First-principles data

crystal; space group; system; functional; volume per atom [A^3/atom]; measured
ZrLaNO2; Pmma; at 10 GPa; r²SCAN; 13.7; -
ZrAl2SrO6; R32; -; GGA-PBEsol; 10.1; -
Li2Br3; R-3c; at 6 GPa; PET-OMat-S (machine-learned potential); 19.7; -
BaTiO3 (barium metatitanate); Pm; +0.5% biaxial strain in the (001) plane; GGA-PBE; 13.4; unstrained BaTiO3 (R3m): volume = 12.84 Å³/atom (diffraction)